Within MVS, Cs5AuO2Te (space group P4/mmm) is found to have a reflectance R at λ = 589 nm of 11.09 %, an optical constant n at 589 nm of 1.997, an extinction coefficient at 589 nm of 0.051, an optical constant n at 193 nm of 1.502 and an extinction coefficient at 193 nm of 0.836.

Within hybrid DFT (HSE06), α-PbO (space group P4/nmm) is found to have a computed minimum direct band gap of 3.268 eV. As measured, it has a smallest direct gap of 2.84 eV (300 K, optical absorption).

Ca8Cu intermetallic (space group Fm-3m) was studied in SG4, where its computed energy band gap equals 0.00 eV.

Within DFT (PBEsol), NaUSe4 (space group R-3m) is found to have a lowest zone-center optical phonon frequency (negative if imaginary) of 46.64 cm⁻¹.